Calculations on Ag8In (space group I4/mmm) with LAK (remark: doubtful: it includes the strain energy of another functional's geometry) yield a formation enthalpy of 0.05 eV atom⁻¹. Measurements on CuInSe1.5S0.5 (alloy, I-42d) find a band gap of 1.1 eV (film, 295 K, optical transmission). With LAK, we obtain for Cu2 In2 S1 Se3 (space group No. 5) (at 4 GPa) a computed Eg of 0.65 eV. Calculations on Al2 Ni1 Rh1 (space group No. 65) with optPBE-vdW yield a formation enthalpy of -0.82 eV atom⁻¹. In experiments on ReSi (P213), the band gap is 0 eV (FeSi type, a metal, no gap). With HSE06, we obtain for FeSi-type ReSi a computed Eg of 0.00 eV. With PET-OMat-S (machine-learned potential), we obtain for La2 Mn2 O3 Te2 (space group No. 71) a Voigt–Reuss–Hill shear modulus of 32.10 GPa, an E_VRH of 82.80 GPa, an isotropic Poisson ratio (VRH) of 0.290, a longitudinal wave speed cL in a polycrystal of 4.214 km/s, a S-wave velocity of the polycrystalline material of 2.293 km/s and a θD from the mean sound velocity of 276.6 K. With PBEsol+DMFT, we obtain for HfVWSi6 (space group Fmm2) a computed Eg of 0.00 eV. Calculations on Hf2 Mo2 V1 (space group No. 166) with PET-MAD-S 1.6 (machine-learned potential) yield a K0 of 157 GPa. Calculations on Ca1 O2 S1 Si1 (space group No. 99) with MACE-MPA-0 (machine-learned potential) yield a formation enthalpy of -2.27 eV atom⁻¹. With PBEsol, we obtain for Ca6ZrSe8 (space group Fm-3m) (+2.4% biaxial strain in the (111) plane) a min. optical phonon freq. at Γ (imag. as negative) of 70.81 cm⁻¹, a relative permittivity εr (electronic contribution, averaged over directions) of 6.122 and a polarization-averaged long-wavelength refractive index of 2.474. With r²SCAN, we obtain for Ag4 Cs1 K1 Rb2 Te4 (space group No. 12) a mh* (harmonic average over directions) of 0.186 mₑ, a maximum zone-centre vibrational frequency of the computational cell of 142.7 cm⁻¹ and an excess enthalpy over a mechanical mixture of P-3m1 RbKAg2Te2 and P-3m1 RbCsAg2Te2 of 8.558 meV/atom. Experimentally, Bi2 O2 Se1 (body-centred tetragonal layered, I4/mmm) at ambient pressure has a = 3.89 Å (X-ray diffraction). With r²SCAN, we obtain for Bi2 O2 Se1 (space group No. 139) (at 2.5 GPa) a cell length a of 3.868 Å, a c of 12.13 Å, a calculated density of 9.678 g/cm^3, a mean nearest-neighbour (NN) spacing of 2.499 Å, a minimum distance from Se to its nearest neighbors of 3.258 Å and a longest Se bond length in the first coordination shell of 3.868 Å. With PBEsol, we obtain for F6 In1 Rb1 Sn1 (space group No. 1) a static dielectric constant of 14.1. With HSE06, we obtain for Pb2 S1 Se2 Sn1 (space group No. 164) a computed Eg of 0.44 eV. With LDA, we obtain for Cu2 Se1 Si1 Te2 (space group No. 36) (remark: doubtful: the gap is so narrow that the bands may be inverted) a conduction-band effective mass of 0.41 mₑ. In the lab, MnCo2Si (Fm-3m) shows a saturation moment per atom of 1.27 μB. With BLYP, we obtain for Heusler MnCo2Si (space group Fm-3m) a magnetic moment per atom of 1.25 μ_B/atom. Calculations on NiWO4 (space group P2/c) (-1.5% biaxial strain in the (100) plane) with r²SCAN (remark: not the ground state) yield a min. optical phonon freq. at Γ (imag. as negative) of 100.4 cm⁻¹. Calculations on L12 TiPd3 (under biaxial strain of +1.5% in the (111) plane) with AM05 (remark: without LO-TO splitting) yield a top zone-centre optical mode of 216 cm⁻¹. Calculations on Br1 Ca1 Cl2 Sb1 Sr2 (space group No. 123) with PBEsol+D3 yield a formation enthalpy of -2.07 eV atom⁻¹. Calculations on Mg1 S1 Y3 (space group No. 221) with HSE06 yield a K0 of 62 GPa. Calculations on Ni1 Si1 V1 (space group No. 74) with SevenNet-l3i5 (machine-learned potential) yield a Voigt–Reuss–Hill shear modulus of 96.60 GPa, an E_VRH of 255.1 GPa, an isotropic Poisson ratio (VRH) of 0.320, a longitudinal wave speed cL in a polycrystal of 7.619 km/s, a S-wave velocity of the polycrystalline material of 3.917 km/s and a θD from the mean sound velocity of 568.7 K. Calculations on Se3 Sn2 (space group No. 166) with optB88-vdW (remark: without LO-TO splitting) yield a top zone-centre optical mode of 198 cm⁻¹. With PET-MAD-S 1.6 (machine-learned potential), we obtain for Cu4 Sn1 Zn1 (space group No. 216) a Voigt–Reuss–Hill shear modulus of 42.33 GPa, an E_VRH of 113.2 GPa, a single-crystal elastic constant C11 of 162.2 GPa, a single-crystal elastic constant C12 of 93.17 GPa, a single-crystal elastic constant C44 of 48.51 GPa and an isotropic Poisson ratio (VRH) of 0.338. Calculations on Cl6 Cs1 In1 Sr1 (space group No. 149) with r2SCAN+D3(BJ) yield a volume per atom of 36.2 Å³ per atom. Calculations on Ir1 Se4 Sn1 (space group No. 12) (under biaxial strain of +1.6% in the (100) plane) with r2SCAN+D3(BJ) yield a longest Sn bond length in the first coordination shell of 2.739 Å and a (100) out-of-plane strain of -1.079 %. With PBEsol, we obtain for Lu2 Se3 (space group No. 164) (remark: without LO-TO splitting) a top zone-centre optical mode of 194 cm⁻¹. With PET-OMAD-S (machine-learned potential), we obtain for CaMg5N2Bi2 (space group I4/mmm) a formation enthalpy of -0.67 eV atom⁻¹. With PET-OMAD-S (machine-learned potential), we obtain for Mo1 V1 (space group No. 65) a K0 of 217 GPa. Calculations on Li1 O8 (space group No. 8) (sheared by +3% between the [010] and [100] axes) with PBEsol yield a min. optical phonon freq. at Γ (imag. as negative) of 31.66 cm⁻¹. With r2SCAN+rVV10, we obtain for Ir2 Pt1 (space group No. 164) a volume per atom of 14.6 Å³ per atom. With PBEsol, we obtain for Al3 C1 Cr8 (space group No. 89) a volume per atom of 11.6 Å³ per atom. With PET-OMAD-S+D3(BJ) (machine-learned potential), we obtain for Hf1 O3 Zn1 (space group No. 161) a K0 of 186 GPa. With HSE06, we obtain for Ga1 Hf1 Sc1 Zn1 (space group No. 119) (fixed HfTiZnGa cell) a density of states within about 0.2 eV of the Fermi energy of 0.474 states/eV per atom and a Fermi velocity averaged over the Fermi surface of 4.409 10⁵ m/s.